Calculations on zinc-blende GeC [F-43m] with LDA yield a G<sub>VRH</sub> of 168.8 GPa, a VRH-averaged elastic modulus E of 394.1 GPa, an E − E(P3m1) of -2.06 meV per atom, a Poisson's ratio ν<sub>H</sub> in the Hill approximation of 0.167 and a Vickers hardness (empirical model) of 25.49 GPa. With HSE06@PBE, we obtain for Ga<sub>8</sub>Se<sub>5</sub>S<sub>3</sub> [P3m1, #156] (+0.5% biaxial strain in the (0001) plane) a calculated band gap of 1.78 eV. Calculations on LiBiGe2O6 [P4/mmm] (at 9 GPa) with PBE yield a change in cell volume of -4.562 %. With WC, we obtain for rock-salt HfC [Fm-3m] a mean atomic volume of 12.3 A^3/atom. Calculations on magnesium plumbide [Fm-3m, #225] (+1.5% biaxial strain in the (001) plane) with PBE yield a frequency of the lowest Γ-point optical mode (negative values denote imaginary frequencies) of 158.3 1/cm. As measured, Lu (P63/mmc) has a volume of 29.69 Å³/atom (diffraction). With r2SCAN, we obtain for Lu [P63/mmc] a mean atomic volume of 29.0 A^3/atom. Calculations on NiAs<sub>2</sub>O<sub>4</sub> [P4<sub>2</sub>/mbc, #135] with LDA (remark: doubtful: it includes the strain energy of another functional's geometry) yield an E<sub>f</sub> of -1.13 eV/atom. Calculations on Ba<sub>2</sub>CaMn<sub>3</sub>O<sub>9</sub> [Cmm2, #35] with PBE+U yield an E<sub>f</sub> of -2.40 eV/atom.